Cs2PtI4 (P4/mmm) by HSE => computed band gap Eg 2.43 eV
monoclinic holmium oxide by HSE (remark: 4f levels left out) => computed band gap Eg 5.63 eV [experimental value: Ho2O3 (Ia-3): band gap 5.3 eV]
pyrochlore lanthanum hafnate (Fd-3m) by HSE => computed band gap Eg 5.95 eV [experimental value: La2Hf2O7 (Fd-3m): band gap 5.6 eV (film, photoconductivity)]
rock salt magnesium oxide by r²SCAN => computed band gap Eg 5.73 eV [experimental value: band gap 7.77 eV (reflectance)]
rock salt terbium monotelluride by r²SCAN (remark: 4f levels left out) => computed band gap Eg 0.00 eV
VTeI (I-4m2) by HSE => computed band gap Eg 1.00 eV
Ba3Ru2O9 (R-3c) by HSE => computed band gap Eg 1.04 eV
barium digermanate (Cmce) by HSE => computed band gap Eg 3.96 eV
Zr2ON2 (C2/m) by HSE => computed band gap Eg 2.88 eV
LiZnP (F-43m) by HSEsol => computed band gap Eg 1.78 eV [experimental value: band gap 2.04 eV (direct)]
LaSc2S4 (Cmcm) by r²SCAN => computed band gap Eg 0.00 eV
CuRh2O4 (I41/amd) by r²SCAN => computed band gap Eg 0.00 eV
Ag2InGaTe4 (I-4) by HSE => computed band gap Eg 1.12 eV [experimental value: AgGa0.5In0.5Te2 (alloy, I-42d): band gap 1.14 eV (film, optical absorption)]
RaMn2O(PO4)2 (C2) by r2SCAN+U => computed band gap Eg 1.77 eV
CuIn3Se5 (P1) by an optimally tuned hybrid with spin-orbit coupling => computed band gap Eg 1.36 eV [experimental value: CuIn3Se5 (ordered vacancy compound): band gap 1.21 eV]
TiSn9O20 (Cmmm) by HSE => computed band gap Eg 3.07 eV
Mo3Zn2N (P4132) by r²SCAN => computed band gap Eg 0.00 eV
GaSn2Bi (I-42d) by r²SCAN => computed band gap Eg 0.00 eV
Sr3AlN3 (P63/m) by HSE => computed band gap Eg 1.41 eV
nitratine (sodium nitrate) (R-3c) by HSE => computed band gap Eg 5.08 eV
ZnAlAsS (R3m) by DD-RSH-CAM with spin-orbit coupling => computed band gap Eg 2.55 eV
BeGeAsP (Cc) by G0W0 with spin-orbit coupling => computed band gap Eg 1.54 eV
Rb3V5O14 (P31m) by TASK => computed band gap Eg 2.71 eV
AgV2O6 (P-1) by HSE => computed band gap Eg 1.62 eV
Na5Pb (C2/m) by r²SCAN => computed band gap Eg 0.00 eV
SrGe2O5 (Cmce) by HSE => computed band gap Eg 4.12 eV
Fe4Zn (R-3m) by r²SCAN => computed band gap Eg 0.00 eV
Ge3Te4 (Fd-3m) by HSE => computed band gap Eg 0.00 eV
Zn5Te4Se (Imm2) by HSE => computed band gap Eg 2.10 eV
CsZnGaF6 (Imma) by r2SCAN0 => computed band gap Eg 7.85 eV
rock salt praseodymium nitride by r2SCAN+rVV10 (remark: 4f levels left out) => computed band gap Eg 0.06 eV [experimental value: smallest direct gap 1.03 eV (optical absorption edge)]
In3VO7 (Cmcm) by DD-r2SCANH with spin-orbit coupling => computed band gap Eg 2.92 eV